According to HSE06 hybrid DFT, lanthanum diphosphide (Fm-3m) has a mean atomic volume of 26.1 A^3/atom. As measured, LaP2 (Cc) has a volume of 22.77 Å³/atom (diffraction).
At the HSE06 hybrid DFT level, CsZnCdBO<sub>3</sub>Cl<sub>2</sub> (R3) (at 1 GPa) shows a calculated band gap E<sub>g</sub> of 4.85 eV.
According to HSE06 hybrid DFT, MgLi<sub>2</sub>SiS<sub>4</sub> (P1) has an optical transition energy (median) of 7.736 eV.
At the r2SCAN0 level, LuInPbCl6 (P312) shows a calculated lowest direct bandgap of 5.632 eV.
According to r2SCAN meta-GGA, Hf<sub>3</sub>CdC<sub>2</sub> (P6<sub>3</sub>/mmc) (+2.4% biaxial strain in the (11-20) plane) has an out-of-plane strain normal to (11-20) of -1.033 %.
According to DFT-LDA, CoGaGe (P4/nmm) (+2.4% biaxial strain in the (001) plane) (remark: doubtful: the smearing may have much effect on the result) has a net spin moment of 0.08 μB per atom.
At the WC level, Hf<sub>6</sub>ZnBi<sub>2</sub> (P-62m) shows a ΔE<sub>f</sub> of -0.24 eV atom⁻¹.
According to SCAN, Ru2CoNiAl4 (I-4m2) has a DOS within ~0.4 eV of E<sub>F</sub> of 0.413 states/eV per atom.
According to GGA-PBEsol, GaAl<sub>4</sub>N<sub>5</sub> (Imm2) has a mean atomic volume of 10.7 A^3/atom.
According to GGA-PBEsol, tetragonal spinel ZnV<sub>2</sub>O<sub>4</sub> (+2% biaxial strain in the (001) plane) has an out-of-plane strain normal to (001) of -2.450 %.
According to HSE06 hybrid DFT, ScGe<sub>2</sub>SbTe<sub>5</sub> (P3m1) has a calculated band gap E<sub>g</sub> of 0.63 eV.
According to r2SCAN+D3(BJ), C<sub>7</sub>H<sub>5</sub>IO<sub>2</sub> (P2<sub>1</sub>) has a ΔE<sub>f</sub> of -0.23 eV atom⁻¹.
According to GGA-PBEsol, SrPbCo<sub>4</sub>C<sub>4</sub> (I422) has a lowest Γ-point phonon frequency excluding acoustic modes (imaginary reported as negative) of -293.7 cm-1.
According to HISS+SOC, SrTl<sub>2</sub>Se<sub>2</sub>O<sub>8</sub> (R-3m) has a calculated band gap E<sub>g</sub> of 5.80 eV.
According to HSE06 hybrid DFT, LiSn<sub>2</sub>Cl<sub>5</sub> (P1) (remark: doubtful) has an orientationally averaged effective hole mass (harmonic average) of 1.042 mₑ.
According to DFT-LDA, CeBiTe (P4/nmm) (on the lattice of LaBiTe) has a maximum local spin moment of 0.812 Bohr magnetons.
At the GGA-PBEsol level, magnesium dicarbide (P4<sub>2</sub>/mnm) (+0.8% biaxial strain in the (001) plane) shows a calculated lowest direct bandgap of 2.768 eV.
At the PET-OMat-S (machine-learned potential) level, VTiTaGe3 (Imm2) shows a ΔE<sub>f</sub> of -0.10 eV atom⁻¹.
According to HSE12, La<sub>4</sub>WAs<sub>2</sub>Te (P2/m) has a calculated band gap E<sub>g</sub> of 0.00 eV.
According to MS2, W3MoO12 (I4mm) (at 3 GPa) (remark: doubtful) has an electron effective mass m* of 0.24 mₑ.
At the HSE06 hybrid DFT level, NaAc<sub>2</sub>FeO<sub>6</sub> (Fm-3m) (remark: not the ground state) shows a calculated band gap E<sub>g</sub> of 2.70 eV.
According to WC, TiV<sub>2</sub>Ga<sub>3</sub> (Cmmm) (remark: doubtful: it includes the strain energy of another functional's geometry) has a ΔE<sub>f</sub> of -0.32 eV atom⁻¹.
At the MACE-MPA-0 (machine-learned potential) level, Al5N3As2 (Cm) shows a G<sub>Hill</sub> of 55.71 GPa, a modulus of elasticity (Hill average) of 146.2 GPa, an isotropic Poisson ratio (VRH) of 0.312, a Vickers hardness H<sub>V</sub> from an empirical formula of 8.413 GPa, a polycrystalline longitudinal sound velocity of 7.426 km/s and a polycrystalline transverse sound velocity of 3.882 km/s.
At the r2SCAN+D3(BJ) level, TiHfZrTaSe<sub>8</sub> (Cm) (at 2 GPa) shows a DOS within ~0.4 eV of E<sub>F</sub> of 0.326 states/eV per atom.
At the r2SCAN meta-GGA level, Cd<sub>3</sub>MgS<sub>4</sub> (R-3m) shows a mean atomic volume of 19.7 A^3/atom.
According to HSE06 hybrid DFT, Mg2Mn2S3Te (Cm) (spins parallel) has a maximum local spin moment of 4.516 Bohr magnetons.
According to MACE-MPA-0 (machine-learned potential), NbNiGe (P4/nmm) (remark: without LO-TO splitting) has a top zone-centre optical mode of 285 cm-1.
At the MACE-MPA-0 (machine-learned potential) level, PdNi3B2 (Fmm2) (+1% uniaxial strain along [100]) shows an E<sub>strain</sub> of 0.721 meV/atom and a uniaxial stress (+ tensile, − compressive) of 2.412 GPa.
According to r2SCAN+rVV10, Ge3S2Te4 (P3m1) (+0.5% biaxial strain in the (0001) plane) has a DOS within ~0.2 eV of E<sub>F</sub> of 0.600 states/eV per atom, an E<sub>strain</sub> of 0.385 meV/atom and an avg. in-plane stress (+ = tension) of 0.480 GPa.
At the GGA-PBEsol level, lanthanum scandium oxide (P3m1) shows a ΔE<sub>f</sub> of -3.44 eV atom⁻¹.
According to r2SCAN meta-GGA, TiNb<sub>2</sub> (Cmcm) (-1% biaxial strain in the (100) plane) has a longest Ti bond length in the first coordination shell of 3.382 Å and an out-of-plane strain normal to (100) of 1.190 %.
According to GGA-PBEsol, LuScGe<sub>2</sub>O<sub>7</sub> (C2) has an electron effective mass m* of 0.44 mₑ.